formula & symmetry & system & theory & remark & result & measured \\
\hline
orthorhombic HfZrTi$_{6}$N$_{8}$ & Fmmm & - & LDA (VWN) & - & DOS near E$_{F}$ (about ±0.4 eV) 0.407 states/eV per atom & - \\
Cs3SO4F & P-43m & - & PBEsol+D3 & doubtful & hole eff. mass (directional harmonic avg.) 2.387 m_0 & - \\
tetragonal Sc$_{2}$MnIr$_{2}$NiAl$_{2}$ & P-4m2 & - & DFT-r2SCAN & doubtful & magnetization M 0.33 μ_B/atom & - \\
rhombohedral PbCdTe$_{2}$ & R3m & - & PET-OMat-S (machine-learned potential) & - & cell volume per atom 42.2 Å3/atom & - \\
Na2ZnBr4 & Cmmm & +2% biaxial strain in the (001) plane & HSE06+BSE & - & E$_{B}$ of the lowest-lying direct exciton 0.921 eV; E$_{X}$ (lowest bright state) 3.726 eV; BSE refractive index at 589 nm 1.970 & - \\
CrPt9Ag2 & P4/mmm & no spin & DFT-HSE06 & - & calculated E$_{g}$ 0.00 eV & - \\
tetragonal TaMnRh$_{2}$ & P4/mmm & - & DFT-PBEsol & without LO-TO splitting & maximum zone-center phonon frequency (no LO-TO splitting) 277 cm-1 & - \\
rhombohedral In$_{2}$Ga$_{5}$P$_{5}$Sb$_{2}$ & R3m & at 1.5 GPa & SG4 & - & calculated E$_{g}$ 0.00 eV & - \\
orthorhombic Hg$_{2}$MgZnSe$_{4}$ & Ama2 & - & DFT-PBEsol & - & energy relative to the I-4 ordering -0.357 meV atom⁻¹ & - \\
3R-niobium disulfide & - & - & TASK & doubtful: the average over energy may be far from the value at the Fermi level itself, and can even change the other way & DOS near E$_{F}$ (about ±0.2 eV) 0.895 states/eV per atom & - \\
trigonal W$_{3}$ZrS$_{7}$Te & P3m1 & +1.6% biaxial strain in the (0001) plane & r²SCAN+D3(BJ) & - & (0001) out-of-plane strain -0.588 % & - \\
CuZnO2 & P3m1 & +1% uniaxial strain along [1-100] & vdW-DF-cx & - & cell volume per atom 11.7 Å3/atom & - \\
Co2Pt2Cu3 & C2/m & - & DFT-PBEsol & - & compression modulus 207 GPa & - \\
Pt2Mg3 & P-3m1 & - & r²SCAN+SOC & - & DOS near E$_{F}$ (about ±0.2 eV) 0.391 states/eV per atom & - \\
CaZrO3 & P4/mbm & - & DFT-r2SCAN & - & median photon energy of the optical transitions 8.465 eV & - \\
trigonal ZrRuSb & P31m & - & PET-OMat-S (machine-learned potential) & - & minimum optical phonon frequency ω$_{min}$ at the Γ point (imaginary modes negative) 65.34 cm-1 & - \\
GeBi2Te4 & R-3m & +2% biaxial strain in the (10-10) plane & TASK & - & calculated minimum direct band gap 1.256 eV & unstrained GeBi2Te4 (R-3m): band gap 0.2 eV \\
trigonal Sr$_{2}$MgH$_{6}$ & P-3m1 & -1% uniaxial strain along [11-20] & DFT-r2SCAN & doubtful & hole eff. mass (directional harmonic avg.) 0.883 m_0 & - \\
orthorhombic Sr$_{3}$CaAu$_{6}$Ag$_{2}$ & F222 & - & DFT-PBEsol & - & DOS near E$_{F}$ (about ±0.4 eV) 0.349 states/eV per atom & - \\
orthorhombic Nb$_{2}$Ir$_{5}$Mn & Amm2 & - & DFT-PBEsol & - & cell volume per atom 14.4 Å3/atom & - \\
orthorhombic red lead & Pbam & -0.5% uniaxial strain along [100] & DFT-HSE06 & - & longest O–neighbour distance in the first coordination sphere 2.506 Å & - \\
Sc2CuGe3 & P-6m2 & - & DFT-HSE06 & - & calculated E$_{g}$ 0.00 eV & - \\
monoclinic Si$_{2}$H$_{4}$O$_{2}$SSe & Pc & at 3 GPa & DFT (LDA) & - & calculated E$_{g}$ 3.01 eV & - \\
orthorhombic CdHg$_{2}$Zn$_{3}$Se$_{6}$ & Pmm2 & - & DFT-PBEsol & - & median photon energy of the optical transitions 3.774 eV & - \\